Computed values

InAl3P2SbAs [Amm2] was studied in r2SCAN, where its lattice parameter along the a axis equals 4.083 angstrom, its cell length b equals 8.247 angstrom, its c equals 11.60 angstrom, its D_calc equals 3.865 g/cm³, its mean nearest-neighbour distance equals 2.470 angstrom and its shortest center-to-vertex distance in the In coordination polyhedron equals 2.534 angstrom.
Within r2SCAN, rhombohedral Al8PAs6Sb [R3m] is found to have a lattice parameter along the a axis of 4.039 angstrom, a c of 79.29 angstrom, a D_calc of 3.638 g/cm³ and a mean nearest-neighbour distance of 2.455 angstrom.
Within r2SCAN, hexagonal SnCuZr [P63mc] (+1% biaxial strain in the (0001) plane) is found to have a lattice parameter along the a axis of 4.499 angstrom, a c of 6.502 angstrom, a D_calc of 7.970 g/cm³, a mean nearest-neighbour distance of 2.714 angstrom, a shortest center-to-vertex distance in the Cu coordination polyhedron of 2.638 angstrom and a longest Cu bond length in the first coordination shell of 2.865 angstrom.
Within r2SCAN, rhombohedral AlIn2Sc2N5 [R3m] (at 8 GPa) is found to have a lattice parameter along the a axis of 3.144 angstrom, a c of 38.13 angstrom, a D_calc of 6.360 g/cm³, a mean nearest-neighbour distance of 2.190 angstrom, a shortest center-to-vertex distance in the In coordination polyhedron of 2.267 angstrom and a longest In bond length in the first coordination shell of 2.296 angstrom.
Within r2SCAN, tetragonal VO [P4/nmm] is found to have a lattice parameter along the a axis of 2.840 angstrom, a D_calc of 6.285 g/cm³ and a mean nearest-neighbour distance of 2.063 angstrom. As measured, VO (rock salt, Fm-3m) has a density of 5.55 g/cm³ (298.15 K, highly defective lattice, about 15% below X-ray density, pyknometry).
monoclinic WMgSe4 [C2/c] was studied in r2SCAN+rVV10, where its lattice parameter along the a axis equals 7.419 angstrom, its cell length b equals 15.73 angstrom, its c equals 6.227 angstrom, its D_calc equals 5.835 g/cm³, its mean nearest-neighbour distance equals 2.445 angstrom and its β angle of the conventional unit cell equals 124.8 °.
tetragonal ZrHfCN [I41md] was studied in r2SCAN, where its lattice parameter along the a axis equals 4.610 angstrom, its c equals 9.265 angstrom, its D_calc equals 9.974 g/cm³ and its mean nearest-neighbour distance equals 2.287 angstrom.
Within r2SCAN, cubic NbYO4 [F-43m] is found to have a lattice parameter along the a axis of 9.169 angstrom, a D_calc of 2.118 g/cm³ and a mean nearest-neighbour distance of 1.891 angstrom. In the lab, NbYO4 (β-fergusonite, C2/c) shows a density of 5.57 g/cm³ (calculated from cell).
orthorhombic MoTaAs2 [Imm2] (-2% biaxial strain in the (100) plane) was studied in r2SCAN, where its lattice parameter along the a axis equals 3.434 angstrom, its cell length b equals 3.360 angstrom, its c equals 11.35 angstrom, its D_calc equals 10.82 g/cm³, its mean nearest-neighbour distance equals 2.565 angstrom and its shortest center-to-vertex distance in the As coordination polyhedron equals 2.559 angstrom.
Within r2SCAN, orthorhombic Sn4SrSe5 [Immm] (-3% uniaxial strain along [010]) is found to have a lattice parameter along the a axis of 4.316 angstrom, a cell length b of 5.895 angstrom, a c of 21.61 angstrom, a D_calc of 5.784 g/cm³, a mean nearest-neighbour distance of 2.948 angstrom and a shortest center-to-vertex distance in the Sr coordination polyhedron of 2.947 angstrom.
Within r2SCAN, Ca4MgTe5 [Immm] (+2% biaxial strain in the (001) plane) is found to have a lattice parameter along the a axis of 4.529 angstrom, a cell length b of 6.455 angstrom, a c of 21.99 angstrom, a D_calc of 4.248 g/cm³, a mean nearest-neighbour distance of 3.131 angstrom and a shortest center-to-vertex distance in the Mg coordination polyhedron of 3.046 angstrom.
Within r2SCAN, WC-type MoN [P-6m2] is found to have a lattice parameter along the a axis of 2.863 angstrom, a c of 2.839 angstrom, a D_calc of 9.061 g/cm³, a mean nearest-neighbour distance of 2.179 angstrom and a Mo–neighbour distance averaged over the 6 closest atoms of 2.179 angstrom. Experimentally, it has a = 2.86, c = 2.804 Å (WC type). Experimentally, MoN (hexagonal) has a density of 9.18 g/cm³ (theoretical (full) density).
cubic SnSc3O [Pm-3m] was studied in r2SCAN, where its lattice parameter along the a axis equals 4.434 angstrom, its D_calc equals 5.136 g/cm³, its mean nearest-neighbour distance equals 2.401 angstrom and its Sn–neighbour distance averaged over the 12 closest atoms equals 3.135 angstrom.
Within r2SCAN, monoclinic PdRb2AsP [P21/m] (+1.2% biaxial strain in the (001) plane) is found to have a lattice parameter along the a axis of 6.767 angstrom, a cell length b of 6.191 angstrom, a c of 7.912 angstrom, a D_calc of 4.207 g/cm³, a mean nearest-neighbour distance of 2.771 angstrom and a shortest center-to-vertex distance in the P coordination polyhedron of 2.291 angstrom.
trigonal InSc2N3 [P-3m1] was studied in r2SCAN, where its lattice parameter along the a axis equals 3.240 angstrom, its c equals 7.838 angstrom, its D_calc equals 5.751 g/cm³, its mean nearest-neighbour distance equals 2.266 angstrom, its shortest center-to-vertex distance in the N coordination polyhedron equals 2.250 angstrom and its longest N bond length in the first coordination shell equals 2.318 angstrom.
Within PBEsol, rhombohedral MoCoF6 [R-3] (remark: not the ground state; doubtful) is found to have a lattice parameter along the a axis of 5.283 angstrom and a c of 13.70 angstrom.
Within r2SCAN, rhombohedral Al5P2AsSb2 [R3m] is found to have a lattice parameter along the a axis of 4.095 angstrom, a c of 50.36 angstrom, a D_calc of 3.511 g/cm³, a mean nearest-neighbour distance of 2.464 angstrom, a shortest center-to-vertex distance in the Al coordination polyhedron of 2.374 angstrom and a longest Al bond length in the first coordination shell of 2.658 angstrom.
Within r2SCAN+D3(BJ), 2H-WS2 [P63/mmc] (+1% biaxial strain in the (0001) plane) is found to have a lattice parameter along the a axis of 3.200 angstrom, a c of 12.35 angstrom, a D_calc of 7.516 g/cm³, a mean nearest-neighbour distance of 2.412 angstrom, a shortest center-to-vertex distance in the W coordination polyhedron of 2.412 angstrom and a longest W bond length in the first coordination shell of 2.412 angstrom. When unstrained WS2 (hexagonal, P63/mmc) is measured, a = 3.155, c = 12.35 Å. When unstrained WS2 (tungstenite, hexagonal, P63/mmc) is measured, the density is 7.5 g/cm³ (283 K).
Within r2SCAN, orthorhombic Co2N [Pnnm] is found to have a lattice parameter along the a axis of 4.202 angstrom, a cell length b of 4.554 angstrom, a c of 2.788 angstrom, a D_calc of 8.209 g/cm³, a mean nearest-neighbour distance of 1.861 angstrom and a shortest center-to-vertex distance in the Co coordination polyhedron of 1.861 angstrom. Experiment gives Co2N (Pnnm) a = 4.606 Å (X-ray powder photographs, on the paper's own axes) and a density of 7.66 g/cm³ (X-ray density).
Within r2SCAN, monoclinic NbAs2 [C2/m] is found to have a lattice parameter along the a axis of 9.374 angstrom, a cell length b of 3.418 angstrom, a c of 7.839 angstrom, a D_calc of 7.376 g/cm³, a mean nearest-neighbour distance of 2.609 angstrom and a β angle of the conventional unit cell of 119.5 °. Experimentally, it has a = 9.354, b = 3.381, c = 7.799 Å (on the paper's own axes) and a density of 7.41 g/cm³ (monoclinic).
Within r2SCAN, In2NP [R3m] is found to have a lattice parameter along the a axis of 3.839 angstrom, a c of 19.17 angstrom, a D_calc of 5.593 g/cm³ and a mean nearest-neighbour distance of 2.274 angstrom.
tetragonal Cu4MgP2 [P42/mnm] was studied in r2SCAN, where its lattice parameter along the a axis equals 7.117 angstrom, its c equals 3.743 angstrom, its D_calc equals 5.963 g/cm³ and its mean nearest-neighbour distance equals 2.344 angstrom.
trigonal Al3InN2As2 [P3m1] (at 5 GPa) was studied in r2SCAN, where its lattice parameter along the a axis equals 3.603 angstrom, its c equals 11.93 angstrom, its D_calc equals 4.625 g/cm³, its mean nearest-neighbour distance equals 2.136 angstrom, its shortest center-to-vertex distance in the As coordination polyhedron equals 2.314 angstrom and its longest As bond length in the first coordination shell equals 2.400 angstrom.
Li7TaO6 [R3] (-1.2% biaxial strain in the (0001) plane) was studied in r2SCAN, where its lattice parameter along the a axis equals 5.450 angstrom, its c equals 14.70 angstrom, its D_calc equals 4.290 g/cm³, its mean nearest-neighbour distance equals 1.897 angstrom, its shortest center-to-vertex distance in the Ta coordination polyhedron equals 1.984 angstrom and its longest Ta bond length in the first coordination shell equals 2.023 angstrom.
tetragonal Al2AsSb [P-4m2] (-0.5% uniaxial strain along [110]) was studied in r2SCAN, where its lattice parameter along the a axis equals 4.185 angstrom, its c equals 5.945 angstrom, its D_calc equals 3.997 g/cm³, its mean nearest-neighbour distance equals 2.535 angstrom, its shortest center-to-vertex distance in the As coordination polyhedron equals 2.502 angstrom and its longest As bond length in the first coordination shell equals 2.502 angstrom.
tetragonal LaAsO4 [I41/a] was studied in r2SCAN, where its lattice parameter along the a axis equals 5.190 angstrom, its c equals 11.88 angstrom, its D_calc equals 5.767 g/cm³ and its mean nearest-neighbour distance equals 1.831 angstrom. Experiment gives it a = 5.169 Å (X-ray diffraction).
Within r2SCAN+D3(BJ), trigonal SnHf2SSe5 [P3m1] (+0.8% uniaxial strain along [11-20]) is found to have a lattice parameter along the a axis of 3.757 angstrom, a c of 18.51 angstrom, a D_calc of 6.593 g/cm³, a mean nearest-neighbour distance of 2.650 angstrom, a shortest center-to-vertex distance in the Sn coordination polyhedron of 2.688 angstrom and a longest Sn bond length in the first coordination shell of 2.698 angstrom.
orthorhombic Sc2S2Te [Immm] (+3% biaxial strain in the (100) plane) was studied in r2SCAN, where its lattice parameter along the a axis equals 3.859 angstrom, its cell length b equals 5.253 angstrom, its c equals 13.02 angstrom, its D_calc equals 3.545 g/cm³, its mean nearest-neighbour distance equals 2.640 angstrom and its shortest center-to-vertex distance in the S coordination polyhedron equals 2.565 angstrom.
Within r2SCAN, trigonal Ga3AlSb2As2 [P3m1] (at 4 GPa) is found to have a lattice parameter along the a axis of 4.088 angstrom, a c of 13.52 angstrom, a D_calc of 5.343 g/cm³, a mean nearest-neighbour distance of 2.482 angstrom and an average distance from the Sb site to its 4 nearest neighbors of 2.566 angstrom.
trigonal Pt4HfSe9Te [P3m1] (+1.6% biaxial strain in the (0001) plane) was studied in r2SCAN+D3(BJ), where its lattice parameter along the a axis equals 3.805 angstrom, its c equals 26.82 angstrom, its D_calc equals 8.870 g/cm³, its mean nearest-neighbour distance equals 2.570 angstrom, its shortest center-to-vertex distance in the Te coordination polyhedron equals 2.871 angstrom and its longest Te bond length in the first coordination shell equals 2.871 angstrom.
Within r2SCAN, tetragonal ZnBeSe2 [P-4m2] (+2% uniaxial strain along [001]) is found to have a lattice parameter along the a axis of 3.790 angstrom, a c of 5.575 angstrom, a D_calc of 4.817 g/cm³, a mean nearest-neighbour distance of 2.314 angstrom, a shortest center-to-vertex distance in the Zn coordination polyhedron of 2.437 angstrom and a longest Zn bond length in the first coordination shell of 2.437 angstrom.
Within r2SCAN, rhombohedral In5NAs3Sb [R3m] (at 1 GPa) is found to have a lattice parameter along the a axis of 4.196 angstrom, a c of 52.19 angstrom, a D_calc of 5.850 g/cm³, a mean nearest-neighbour distance of 2.507 angstrom, a shortest center-to-vertex distance in the As coordination polyhedron of 2.590 angstrom and a longest As bond length in the first coordination shell of 2.654 angstrom.